SiSn (space group R-3m) by LAK → atomic volume 28 Å³/atom
InAlN2 (space group P3m1), (0001) plane strained biaxially by -2% by GGA-PBE → atomic volume 13 Å³/atom
LaAl2Ge2 (space group P-3m1) by r²SCAN → atomic volume 22 Å³/atom; vs measured: volume 22.43 Å³/atom (diffraction)
Hg2SSe (space group P3m1) by GGA-PBEsol → atomic volume 27 Å³/atom
L12 TaCo3 (space group Pm-3m), +0.75% biaxial strain in the (110) plane by BLYP → atomic volume 13 Å³/atom; vs measured: unstrained TaCo3 (Pm-3m): volume 12.36 Å³/atom (diffraction)
LaKO2 (space group P6_3/mmc), at 1.5 gigapascals by GGA-PBEsol → atomic volume 21 Å³/atom; vs measured: LaKO2 (R-3m) at ambient pressure: volume 18.49 Å³/atom (diffraction)
Cd4SeTe3 (space group Pm) by AM05 → atomic volume 33 Å³/atom
theta-Fe3C, -1% uniaxial strain parallel to [001] by SevenNet-0 (machine-learned potential) → atomic volume 9 Å³/atom; vs measured: unstrained Fe3C (Pnma): volume 9.68 Å³/atom (160 K, diffraction)
Ir2Pd (space group I4/mmm), -3% uniaxial strain along [001] by PET-OMAD-S (machine-learned potential) → atomic volume 14 Å³/atom
Sr3Al2Sn2 (space group Immm) by GGA-PBEsol → atomic volume 31 Å³/atom; vs measured: volume 31.21 Å³/atom (diffraction)
ScZn2 (space group I4/mmm) by PET-OMAD-S (machine-learned potential) → atomic volume 16 Å³/atom
zinc-blende GaN (space group F-43m), +2.25% uniaxial strain parallel to [111] by r2SCAN+D3(BJ) → atomic volume 12 Å³/atom; vs measured: unstrained GaN (P63mc): volume 11.52 Å³/atom (diffraction)
CdZnSe2 (space group Pmc2_1) by Stillinger-Weber (force field) → atomic volume 25 Å³/atom
Mn3Ag2Zn5 (space group P4/mmm) by GGA-PBEsol → atomic volume 14 Å³/atom
ScInAlN3 (space group I4mm), (001) plane strained biaxially by +0.5% by PET-OMat-S (machine-learned potential) → atomic volume 11 Å³/atom
Al2PAs (space group R3m), at 1.5 gigapascals by LDA → atomic volume 21 Å³/atom
SnTe2 (space group Fd-3m) by SevenNet-l3i5 (machine-learned potential) → atomic volume 35 Å³/atom
orthorhombic MnP, -1.5% uniaxial strain parallel to [010] by GGA-PBE → atomic volume 12 Å³/atom; vs measured: unstrained MnP (Pnma): volume 12.34 Å³/atom (diffraction)
KTlTeCl6 (space group P42/mmc), at 4.5 GPa by LDA → atomic volume 23 Å³/atom
KTaO3 (space group Pm-3m), (001) plane strained biaxially by -3.6% by PET-OMat-S (machine-learned potential) → atomic volume 12 Å³/atom; vs measured: unstrained KTaO3 (Pm-3m): volume 12.69 Å³/atom (298 K, diffraction)
Sc3AlN4 (space group Cmmm) by GGA-PBE → atomic volume 11 Å³/atom
Ba2ZrTiO6 (space group Pmm2), at 9 gigapascals by rigid-ion Morse (force field) (remark: doubtful) → atomic volume 13 Å³/atom
TiWSe5 (space group Pmn2_1), at 2.5 gigapascals by PET-OMat-S (machine-learned potential) → atomic volume 29 Å³/atom
Ta2O5 (space group Cmmm), input structure in space group P2/m by r²SCAN → atomic volume 14 Å³/atom; vs measured: Ta2O5 (Pmmm): volume 12.73 Å³/atom (diffraction)
Se (space group P3_121), +1% uniaxial strain parallel to [11-20] by PBE+D3(BJ) → atomic volume 25 Å³/atom; vs measured: unstrained Se (P3121): volume 26.10 Å³/atom (diffraction)
cristobalite-like GeSe2 (space group I-42d), -0.8% uniaxial strain parallel to [100] by PET-OMat-S (machine-learned potential) → atomic volume 30 Å³/atom
W5MoN6 (space group P-6m2), at 20 gigapascals by LDA → atomic volume 10 Å³/atom
AsF5 (space group I4/m), (001) plane strained biaxially by +1% by rev-vdW-DF2 (remark: doubtful) → atomic volume 14 Å³/atom; vs measured: unstrained AsF5 (P63/mmc): volume 15.42 Å³/atom (diffraction)
WMoSe4 (space group Pmmn), -3% uniaxial strain along [001] by PBE+D3(BJ) → atomic volume 19 Å³/atom
BAl3Sb2As2 (space group Amm2) by PBE+D4 → atomic volume 23 Å³/atom
RbTiSSe (space group Pmm2) by LDA → atomic volume 30 Å³/atom
Na3Cl2I (space group P-3m1), (0001) plane strained biaxially by +2.4% by GGA-PBE → atomic volume 27 Å³/atom